C14 TiCr2 (P63/mmc): calculated and measured properties

Lattice constant a. Calculations give 4.849 Å with MS2, 4.906 Å with revPBE, 4.88 Å with PBE, 5.498 Å with HSE06, 4.846 Å with HSEsol, 4.826 Å with PBEsol, 4.884 Å with BEEF-vdW, 4.845 Å with r2SCAN+rVV10, 4.933 Å with BLYP, 4.782 Å with LDA, 4.911 Å with PBE0, 4.855 Å with r²SCAN, 4.837 Å with revTPSS and 4.916 Å with RPBE. Experiment gives 4.932 Å (γ2, hexagonal high-temperature form, X-ray diffraction), 4.9 Å (hexagonal, high-temperature form) and 4.942 Å (powder XRD).

Volume. Calculations give 13 Å³/atom with HSEsol, 13.44 Å³/atom with PBE, 13.16 Å³/atom with optB86b-vdW, 12.97 Å³/atom with AM05, 13.34 Å³/atom with PET-MAD-S 1.6 (machine-learned potential), 15.75 Å³/atom with LAK, 13.25 Å³/atom with r²SCAN, 13.1 Å³/atom with OFR2, 17.04 Å³/atom with r2SCAN0, 13.85 Å³/atom with BLYP, 13.14 Å³/atom with vdW-DF3-opt2, 12.98 Å³/atom with HSE06, 12.99 Å³/atom with PBEsol and 13.11 Å³/atom with revTPSS. Measurements give 14.05 Å³/atom (diffraction).

Bulk modulus. Calculations give 216 GPa with r2SCAN+rVV10, 211 GPa with PBE+D3, 211 GPa with r²SCAN, 214 GPa with PBEsol, 206 GPa with rev-vdW-DF2, 206 GPa with r2SCAN, Reuss's bound at 300 K, 228 GPa with LDA, 216 GPa with OFR2, 189 GPa with RPA, on the r2SCAN structure, 183 GPa with BLYP, 212 GPa with vdW-DF-cx, 196 GPa with BEEF-vdW, 202 GPa with optB88-vdW and 198 GPa with PBE. Measurements give 159 GPa (C14).